First-principles data

3R-MoSSe (R3m), at 2 GPa
functional: PBEsol+DMFT
calculated band gap: 0.72 eV
observed: MoSSe (Janus 1H monolayer, P3m1): optical gap 1.75 eV (monolayer, 77 K, photoluminescence)

tetragonal In5P4Sb (I-4m2, no. 119)
functional: hybrid DFT (HSE06)
calculated band gap: 0.73 eV